Simulation summary

According to DFT-PBEsol, Hf2CuGa (space group Amm2) has an atomic volume of 17.3 A^3/atom.

At the DFT-PBEsol level, Zn3MoO6 (space group R3) (-2% biaxial strain parallel to (0001)) shows an atomic volume of 10.4 A^3/atom.

According to DFT-PBEsol, Ru7Rh2 (space group P-31m) has an atomic volume of 13.4 A^3/atom.

At the DFT (LDA) level, Pt8Ag (space group I4/mmm) shows an atomic volume of 14.9 A^3/atom.

According to SOGGA, Sc2InGa3N6 (space group Pm) has an atomic volume of 10.5 A^3/atom.

According to PET-MAD-S 1.6 (machine-learned potential), NaIrS2 (space group R3m) has an atomic volume of 18.1 A^3/atom.

At the PET-OMAD-S+D3(BJ) (machine-learned potential) level, SiCl3 (space group R-3) shows an atomic volume of 27.1 A^3/atom.

According to PET-OMat-S+D3(BJ) (machine-learned potential), Al6As5Sb (space group P3m1) (-1.5% biaxial strain parallel to (0001)) has an atomic volume of 23.2 A^3/atom.

According to GFN1-xTB (tight binding), WZrS2Se2 (space group P3m1) (+0.8% biaxial strain parallel to (0001)) (remark: doubtful: it relaxed to a cell whose proportions differ from the given one's by over 8%) has an atomic volume of 20.3 A^3/atom.

According to DFT-HSE06, HfTaCu (space group P4/nmm) has an atomic volume of 17.4 A^3/atom.

At the DFT-PBEsol level, BaCu2S2 (space group I4_1/amd) (-1% biaxial strain parallel to (001)) shows an atomic volume of 23.7 A^3/atom. In experiments on unstrained BaCu2S2 (Pnma), the volume is 19.51 Å³/atom (diffraction).

According to r²SCAN+SOC, Y5LiS8 (space group I-4) has an atomic volume of 20.5 A^3/atom.

According to DFT-r2SCAN, CrB-type strontium monosilicide (space group Cmcm) has an atomic volume of 27.7 A^3/atom. In experiments on it, the volume is 27.64 Å³/atom (diffraction).

According to BLYP, Li6YLuBi4 (space group C2/m) has an atomic volume of 23.7 A^3/atom.

According to DFT-PBEsol, Sn2PbSi (space group P3m1) (pressure: 3 GPa) has an atomic volume of 30.2 A^3/atom.

At the PET-OMat-S+D3(BJ) (machine-learned potential) level, GeSbSe3 (space group R-3) (uniaxial strain ε = -0.5% along [1-100]) shows an atomic volume of 25.9 A^3/atom.

According to DFT-r2SCAN, CsNaCdO2 (space group C2/m) has an atomic volume of 19.5 A^3/atom.

According to rVV10, TlVOBr3Cl (space group P1) has an atomic volume of 25.1 A^3/atom.

At the PET-OMat-S (machine-learned potential) level, marcasite iron disulphide (-0.75% biaxial strain parallel to (001)) shows an atomic volume of 13.4 A^3/atom. In experiments on unstrained FeS2 (Pnnm), the volume is 13.61 Å³/atom (diffraction).

According to DFT-r2SCAN, Sr2OIBr (space group Ima2) has an atomic volume of 30.2 A^3/atom.

According to DFT-PBEsol, PbSnSeS (space group Pmm2) has an atomic volume of 26.1 A^3/atom.

According to DFT-PBEsol, KRbNaBiF6 (space group F-43m) has an atomic volume of 18.0 A^3/atom.

At the DFT-PBEsol level, HgMg3S2Te2 (space group P3m1) shows an atomic volume of 28.0 A^3/atom.

According to DFT-HSE06, MoAu3 (space group R-3m) has an atomic volume of 16.8 A^3/atom.

According to DFT-PBEsol, ordered TiGe0.5Si1.5 (space group P4/mmm) has an atomic volume of 14.4 A^3/atom.

According to DFT-PBEsol, KAlSeTe (space group I2_12_12_1) (uniaxial strain ε = +1.2% along [010]) has an atomic volume of 31.9 A^3/atom.

According to Tersoff (force field), beta-gallium mononitride (uniaxial strain ε = -3% along [111]) has an atomic volume of 11.2 A^3/atom. Measurements on unstrained GaN (P63mc) find a volume of 11.52 Å³/atom (diffraction).

At the BLYP level, Mg2CdZnO4 (space group P-4m2) shows an atomic volume of 13.7 A^3/atom.

At the r²SCANh level, Ir2SnPb3 (space group Pn-3m) shows an atomic volume of 23.3 A^3/atom.

According to PET-OMat-S (machine-learned potential), WCo2GeSi2 (space group P4mm) has an atomic volume of 12.5 A^3/atom.

At the PBEsol+U level, BaLaHf2O5 (space group P4/mmm) shows an atomic volume of 14.7 A^3/atom.

According to DFT-PBEsol, ordered Hf0.5Zr0.5O2 (space group Pmmn) has an atomic volume of 11.0 A^3/atom.